First-principles data

Formula & Space group & Case & Theory & Remark & ΔHf [eV atom⁻¹] & experimental value \\
\hline
AlB2-type TiB2 & No. 191 & - & GGA-PBE & doubtful: it includes the strain energy of another functional's geometry & -1.1 & formation enthalpy = -324.1 kJ/mol, or -1.12 eV/atom (hexagonal) \\
NaBiTi2O6 & C2/m & - & revPBE & doubtful: it includes the strain energy of another functional's geometry & -2.3 & - \\
Ga6PAs5 & No. 156 & - & vdW-DF-cx & doubtful: it includes the strain energy of another functional's geometry & -0.3 & - \\
W3O8 & No. 65 & - & GGA-PBE & - & -2.1 & W3O8 (phase not stated): formation enthalpy = -2232.2 kJ/mol (298 K) \\
VMo3Te4S4 & Pm & - & rVV10 & - & -0.5 & - \\
Cu3ZrZn2 & P-3m1 & - & SevenNet-0 (machine-learned potential) & - & -0.2 & - \\
zinc-blende SnC & F-43m & - & GGA-PBE & - & 0.7 & - \\
rock-salt AgCl & - & - & PET-OMAD-S+D3(BJ) (machine-learned potential) & - & -0.4 & formation enthalpy = -127 kJ/mol, or -0.6581 eV/atom (298.15 K) \\
Sc2CuGeN4 & No. 187 & - & vdW-DF & doubtful: it includes the strain energy of another functional's geometry & -0.6 & - \\
ScZrTiTaO8 & No. 82 & - & GGA-PBEsol & doubtful: it includes the strain energy of another functional's geometry & -3.2 & - \\
Cs4SnPb3Br12 & No. 229 & - & r²SCAN & - & -1.6 & - \\
Ba2SrHf3O9 & No. 65 & - & DFT-LDA & doubtful: it includes the strain energy of another functional's geometry & -3.7 & - \\
Sc6Y3GaN10 & No. 38 & - & PET-MAD-S 1.6 (machine-learned potential) & - & -1.9 & - \\
In3Sb3SeTe4S4 & No. 8 & - & MACE-MPA-0+D3(BJ) (machine-learned potential) & - & -0.3 & - \\
WSSe & No. 160 & atomically thin sheet, 1 layer & DFT-LDA & - & -0.8 & - \\
Sr2ScVO6 & No. 87 & - & LAK & doubtful: it includes the strain energy of another functional's geometry & -3.3 & - \\
HfTiSe2Te2 & No. 6 & atomically thin sheet, 1 layer & PET-OMat-S (machine-learned potential) & doubtful: it includes the strain energy of another functional's geometry & -1.0 & - \\
PtNiGe2 & P21/m & - & GGA-PBE & doubtful: it includes the strain energy of another functional's geometry & -0.4 & - \\
Pb2P2S7 & C2 & - & GGA-PBEsol & - & -0.4 & - \\
La2Ni2In & No. 127 & - & PET-OMat-S (machine-learned potential) & - & -0.5 & - \\
In5AlAs2P4 & Pmm2 & - & r²SCAN & - & -0.4 & - \\
FeCo2Pd5 & Pm & - & MACE-MPA-0 (machine-learned potential) & - & 0.0 & - \\
GeSnSiN4 & Cm & - & GGA-PBE & - & -0.1 & - \\
BN & No. 187 & - & rVV10 & - & -1.3 & BN (hexagonal, P63/mmc): formation enthalpy = -60.2 kcal/mol, or -1.31 eV/atom (298 K, fluorine combustion calorimetry) \\
demicheleite-(I) (BiSI) & - & - & DFT-LDA & doubtful: it includes the strain energy of another functional's geometry & -0.7 & formation enthalpy = -121.7 kJ/mol, or -0.4204 eV/atom (powder, 298 K, EMF of concentration cells) \\
HfTiSi2 & P21/m & - & GGA-PBEsol & - & -0.9 & - \\
Al8As3PSb4 & No. 160 & - & GGA-PBEsol & - & -0.2 & - \\
Ca2Pd2Ge & No. 43 & - & GGA-PBE & doubtful: it includes the strain energy of another functional's geometry & -0.7 & - \\
TiNbN2 & I41/amd & - & DFT-LDA & doubtful: it includes the strain energy of another functional's geometry & -2.0 & - \\
Ag2CuSn & No. 59 & - & GGA-PBE & - & 0.0 & - \\
GeSi2N4 & No. 11 & - & LAK & doubtful: it includes the strain energy of another functional's geometry & -0.9 & - \\
Bi2O2Se & No. 139 & - & r²SCAN & doubtful: it includes the strain energy of another functional's geometry & -1.1 & formation enthalpy = -437.7 kJ/mol (298 K, temperature dependence of measured decomposition pressure) \\